Task: estimate the RPBE result for FeCoNi2B2 in Fmm2.
Answer: magnetic moment 0.5 Bohr magnetons per atom

In experiments on unstrained Fe0.75Co0.25 (alloy, Im-3m), the saturation moment per atom is 2.45 μB (magnetization).
Task: estimate the PBEsol result for orthorhombic Fe3Co in Pmm2 (on the lattice of Ru3Co).
Answer: magnetic moment 2.4 Bohr magnetons per atom

Q: What does PBEsol give for RbCsCuBr4 in I-4m2?
A: The magnetic moment is 0.1 Bohr magnetons per atom.

Q: What does LAK give for rhombohedral CoNiTi2O6 in R3?
A: The magnetic moment is 0.5 Bohr magnetons per atom.

Q: What does RPBE give for monoclinic PtCoSi in Pm?
A: The magnetic moment is 0.3 Bohr magnetons per atom.

Task: estimate the r2SCAN result for trigonal Sr3Nb2CrO9 in P-3m1.
Answer: magnetic moment 0.1 Bohr magnetons per atom

Q: What does optB88-vdW give for Na4Mn4PAs3 in Pmm2 (spins ferromagnetic)?
A: The magnetic moment is 0.5 Bohr magnetons per atom.

Q: What does PBE+U give for monoclinic Cu3V2CoO6 in C2?
A: The magnetic moment is 0.5 Bohr magnetons per atom.

Experimentally, LaCoO3 (phase not stated) has a saturation moment per atom of 0.14 μB (epitaxial film under tensile strain).
Task: estimate the r2SCAN result for cubic perovskite lanthanum cobalt oxide (at 3 GPa).
Answer: magnetic moment 0.0 Bohr magnetons per atom

Q: What does LDA give for monoclinic MoIrSe2Te2 in P2/m?
A: The magnetic moment is 0.1 Bohr magnetons per atom.

Q: What does MS2 give for an isolated sheet of CoBr2 (cobalt dibromide) (+3% biaxial strain in its plane)?
A: The magnetic moment is 1.0 Bohr magnetons per atom.

Task: estimate the LDA result for tetragonal Mn2CoFe in P4/mmm.
Answer: magnetic moment 1.6 Bohr magnetons per atom